According to r2SCAN, rhombohedral In4ZnCdO8 in R3m, #160 (+1.6% isotropic strain within the (0001) plane) has a lowest zone-center optical phonon frequency (negative if imaginary) of 75.20 1/cm.
According to HSE06, triclinic Cd4MgSe4S in P1, #1 has an enthalpy of formation of -0.90 eV atom⁻¹.
At the PBEsol level, rhombohedral PtCo3Ca2 in R-3m, #166 shows a second-order elastic constant C13 of 74.14 GPa, a second-order elastic constant C33 of 177.4 GPa, a second-order elastic constant C44 of 47.47 GPa, a largest local magnetic moment (spin contribution) of 1.452 μB, a Poisson's ratio (Voigt–Reuss–Hill average) of 0.315 and a polycrystalline P-wave velocity of 4.692 km s⁻¹.
At the rVV10 level, trigonal HgCl2 in P3m1, #156 shows a lowest zone-center optical phonon frequency (negative if imaginary) of 17.26 1/cm.
Experimentally, unstrained BeO (wurtzite, P63mc) has a band gap of 10.6 eV. At the r²SCAN0 level, β-BeO (+4.5% isotropic strain within the (110) plane) shows a calculated band gap of 9.49 eV.
Experimentally, InAs (F-43m) has a volume of 27.79 Å³/atom (diffraction). At the HSE06+D3(BJ) level, tetragonal InAs in P4/nmm, #129 shows an average volume per atom of 22.4 Å³ per atom.
At the PBEsol level, tetragonal Ca4CsAs3 in P4/mmm, #123 shows a calculated band gap of 0.42 eV.
At the r²SCAN+D3(BJ) level, monoclinic SnLi2Na2O4 in C2/m, #12 shows a calculated band gap of 2.81 eV.
At the optB86b-vdW level, trigonal MoW3S5Se3 in P3m1, #156 (remark: doubtful: it includes the strain energy of another functional's geometry) shows an enthalpy of formation of -0.83 eV atom⁻¹.
At the PBEsol level, hexagonal Nb3CN2 in P-62m, #189 shows a second-order elastic constant C33 of 812.1 GPa, a second-order elastic constant C44 of 181.3 GPa, an isotropically averaged Drude plasma energy of 3.444 eV, a basal-plane Drude plasma energy ħω_p of 3.407 eV, a c-axis Drude plasma frequency of 3.517 eV and a direction-averaged ρλ of 15.14 10⁻¹⁶ Ω m².
At the SevenNet-l3i5 (machine-learned potential) level, tetragonal Cu2ZrCa in P4/mmm, #123 shows a Voigt–Reuss–Hill shear modulus of 27.93 GPa, an aggregate Young's modulus Y (VRH) of 74.73 GPa, a second-order elastic constant C11 of 101.2 GPa, a second-order elastic constant C12 of 66.23 GPa, a second-order elastic constant C13 of 60.11 GPa and a second-order elastic constant C33 of 117.2 GPa.
At the r2SCAN level, RbLi2Sb in Amm2 shows an average electron effective mass of 0.25 mₑ.
At the PBEsol level, orthorhombic Ga3BP4 in Pmm2, #25 shows an average volume per atom of 17.7 Å³ per atom.
According to HSE06, orthorhombic CaCs2ClI3 in Immm, #71 has a calculated band gap of 5.13 eV.
According to r²SCAN+D3(BJ), trigonal TiCsO6Cl in P312, #149 has a calculated band gap of 1.74 eV.
According to PBEsol, tetragonal Li3PSe4 in I-42m, #121 (remark: without LO-TO splitting) has a highest phonon wavenumber at q = 0 (without LO–TO splitting) of 424 1/cm.